{"formula": "CrCl3", "case": "free-standing 2D crystal", "xc": "SOGGA", "computed energy gap [eV]": 1.78}
{"formula": "orthorhombic In3Al2P4As", "sg": "Imm2", "xc": "HSE06", "computed energy gap [eV]": 1.94}
{"formula": "monoclinic Cs2NH5", "sg": "Cm", "case": "(010) face, 10.9 Å thick film", "xc": "sX-LDA", "computed energy gap [eV]": 2.82}
{"formula": "chalcopyrite ZnGeN2", "case": "(110) face, 8.0 Å thick film", "xc": "r2SCAN", "computed energy gap [eV]": 1.62, "experimental value": "bulk ZnGeN2 (orthorhombic, Pna21): band gap 3.3 eV"}
{"formula": "monoclinic Ir3Se2Te4", "sg": "C2/m", "case": "(110) face, 11.6 Å thick film", "xc": "LDA", "computed energy gap [eV]": 0.00}
{"formula": "tetragonal BaCa2Mg", "sg": "P4/mmm", "case": "(110) face, 5.5 Å thick film", "xc": "r2SCAN+SOC", "computed energy gap [eV]": 0.00}
{"formula": "tetragonal HoRu2Si2", "sg": "I4/mmm", "case": "(100) face, 4.1 Å thick film", "xc": "HSE06", "computed energy gap [eV]": 0.00}
{"formula": "rhombohedral CoCu4", "sg": "R-3m", "case": "(0001) face, 10.3 Å thick film", "xc": "r2SCAN", "computed energy gap [eV]": 0.00}
{"formula": "tetragonal Ca3Mg4", "sg": "I4/mmm", "case": "(101) face, 11.1 Å thick film", "xc": "OFR2", "computed energy gap [eV]": 0.00}
{"formula": "trigonal RbTlS", "sg": "P3m1", "case": "(11-20) face, 6.4 Å thick film", "xc": "r2SCAN+D3(BJ)-ATM", "computed energy gap [eV]": 1.83}
{"formula": "NiAs-type NiPo", "case": "(10-10) face, 3.6 Å thick film", "xc": "HSE12s", "computed energy gap [eV]": 0.00}
{"formula": "hexagonal Nb4ZnSnC2", "sg": "P-6m2", "xc": "r2SCAN", "computed energy gap [eV]": 0.00}
{"formula": "monoclinic Al3Ga5C6", "sg": "Pm", "xc": "PBEsol+D3(BJ)", "computed energy gap [eV]": 0.56}
{"formula": "hexagonal TiVInC", "sg": "P63mc", "xc": "r2SCAN", "computed energy gap [eV]": 0.00}
{"formula": "tetragonal Nb5Se4", "sg": "I4/m", "case": "(110) face, 7.0 Å thick film", "xc": "r2SCAN+SOC", "computed energy gap [eV]": 0.00, "experimental value": "bulk Nb5Se4 (I4/m): band gap 0 eV (a metal, no gap)"}
{"formula": "hexagonal RhZn2Al6", "sg": "P-62m", "case": "(10-10) face, 18.4 Å thick film", "xc": "HSE03", "computed energy gap [eV]": 0.00}
{"formula": "orthorhombic MnFe4", "sg": "Fmmm", "xc": "r2SCAN", "computed energy gap [eV]": 0.00}
{"formula": "tetragonal Y4Ge2N", "sg": "I4/mmm", "case": "(001) face, 22.6 Å thick film", "xc": "HSE06", "computed energy gap [eV]": 0.00}
{"formula": "orthorhombic Pd6Al5", "sg": "Immm", "xc": "v2-sregTM", "computed energy gap [eV]": 0.00}
{"formula": "Mg4SiGeSe8", "sg": "F-43m", "xc": "HSE06", "computed energy gap [eV]": 0.43}
{"formula": "tetragonal Y3Ru2Au", "sg": "P4/mmm", "case": "(110) face, 7.2 Å thick film", "xc": "PBEsol", "computed energy gap [eV]": 0.00}
{"formula": "orthorhombic CsBF4", "sg": "Pnma", "case": "(001) face, 11.5 Å thick film", "xc": "vdW-DF3-opt1", "computed energy gap [eV]": 7.27}
{"formula": "tetragonal Ta8Pt", "sg": "I4/mmm", "xc": "HSE06", "computed energy gap [eV]": 0.00}
{"formula": "Ba2SrAu6", "sg": "P6/mmm", "case": "(10-10) surface, 14.3 Å film", "xc": "HISS", "computed energy gap [eV]": 0.00}
{"formula": "1T-TiS2", "xc": "GFN1-xTB (tight binding)", "remark": "doubtful: it relaxed to a cell whose proportions differ from the given one's by over 8%", "computed energy gap [eV]": 0.00, "experimental value": "band gap 0.3 eV (give or take 0.1, an indirect gap, at an unstated temperature, by angle-resolved photoemission, on a nearly stoichiometric sample)"}
{"formula": "hexagonal CoNi3", "sg": "P-6m2", "case": "(11-20) face, 6.1 Å thick film", "xc": "HSEsol", "computed energy gap [eV]": 0.00}
{"formula": "NaCdAs", "sg": "Pnma", "case": "(001) surface, 8.0 Å film", "xc": "PBEsol+D3(BJ)", "computed energy gap [eV]": 0.15}
{"formula": "Mg2Ti4CN", "sg": "P-3m1", "case": "(11-20) surface, 4.6 Å film", "xc": "HSE06", "computed energy gap [eV]": 0.00}
{"formula": "monoclinic NiCo2Se4", "sg": "C2/m", "case": "(010) face, 5.3 Å thick film", "xc": "optPBE-vdW", "computed energy gap [eV]": 0.00}
{"formula": "hexagonal Ca2RhZn3", "sg": "P63/mmc", "case": "(10-10) face, 13.8 Å thick film", "xc": "HSE06", "computed energy gap [eV]": 0.00}
{"formula": "Ta5Nb2", "case": "slab model of the (101) surface, film thickness ~10 Å, {710}-oriented with respect to the parent cubic axes", "xc": "HSE06", "computed energy gap [eV]": 0.00}
{"formula": "La4N2O3", "sg": "C2/m", "xc": "LDA", "computed energy gap [eV]": 1.60}